Simulation summary

SiC [P-6m2, hexagonal], -1% uniaxial strain parallel to [0001]
functional: HSE
calculated lowest direct bandgap: 2.791 eV
observed: unstrained SiC (3C, F-43m): smallest direct gap = 5.8 eV (X5v-X1c critical point transition, assigned with band calculation, reflectivity)

Rb2CdF2I2 [I4/mmm, tetragonal], under biaxial strain of -1.5% in the (001) plane
functional: HSE
calculated lowest direct bandgap: 3.642 eV

MgLa2HfO6 [R-3, rhombohedral]
functional: DD-RSH-CAM
calculated lowest direct bandgap: 7.490 eV

CdZnS2 [I-42d, tetragonal]
functional: r²SCAN
calculated lowest direct bandgap: 1.980 eV

CaCdHgF6 [Imm2, orthorhombic]
functional: HSE
calculated lowest direct bandgap: 4.592 eV

Ca2AsI [R3m, rhombohedral]
functional: HSE
calculated lowest direct bandgap: 2.680 eV

GaAl2As3 [P31m, trigonal], same cell size and shape as GaAl2P3
functional: LDA
calculated lowest direct bandgap: 1.625 eV

Ca3SiO [Imma, orthorhombic]
functional: N12-SX
calculated lowest direct bandgap: 0.469 eV
observed: band gap = 0.87 eV (powder, diffuse reflectance)

Sr2ScTaO6 [P4/mmm, tetragonal], same cell size and shape as Ba2ScTaO6
functional: SOGGA
calculated lowest direct bandgap: 2.911 eV

SrNbSbO6 [Cm, monoclinic]
functional: HSE
calculated lowest direct bandgap: 4.707 eV

CsKAg2O4 [C2, monoclinic]
functional: r²SCAN
calculated lowest direct bandgap: 1.793 eV

Mg2OS [Pmmn, orthorhombic], under biaxial strain of +1.6% in the (001) plane, other dimensions fixed
functional: r²SCAN
calculated lowest direct bandgap: 3.882 eV

B2PAs [P-4m2, tetragonal], -2.4% uniaxial strain parallel to [100]
functional: HSE
calculated lowest direct bandgap: 1.781 eV

Y3Sc2InN6 [C2/m, monoclinic]
functional: r²SCAN
calculated lowest direct bandgap: 1.097 eV

Ag2SiS3 [Cc, monoclinic]
functional: r²SCAN
calculated lowest direct bandgap: 1.886 eV

CaGeO3 perovskite [Pnma, orthorhombic]
functional: r²SCAN
calculated lowest direct bandgap: 2.956 eV

LaYV2O8 [I-4, tetragonal], under biaxial strain of -1% in the (100) plane
functional: AM05
calculated lowest direct bandgap: 2.899 eV

orthorhombic Sb2S3, +2% uniaxial strain parallel to [001]
functional: r2SCAN+rVV10
calculated lowest direct bandgap: 1.602 eV
observed: unstrained Sb2S3 (Pnma): smallest direct gap = 1.72 eV (single crystal, direct, optical absorption)

Mg3ZnO4 [I-42m, tetragonal]
functional: DD-RSH-CAM
calculated lowest direct bandgap: 6.298 eV

Ca2SnGeSe4 [P2/m, monoclinic]
functional: B3LYP
calculated lowest direct bandgap: 2.041 eV

Hg4Zn2S3Se3 [P3m1, trigonal], under biaxial strain of -1.5% in the (0001) plane
functional: LAK
remark: doubtful: the gap is so narrow that the bands may be crossed or inverted
calculated lowest direct bandgap: 0.043 eV

In5NP4 [R3m, rhombohedral], -3% uniaxial strain parallel to [0001]
functional: HSE
calculated lowest direct bandgap: 0.207 eV

NaCuHgGeSSe3 [P1], on the lattice of NaCuHgSnSSe3
functional: MS2
remark: doubtful: the gap is so narrow that the bands may be crossed or inverted
calculated lowest direct bandgap: 0.134 eV

Ag2ZnCl4 [I-4, tetragonal]
functional: HSE
calculated lowest direct bandgap: 3.846 eV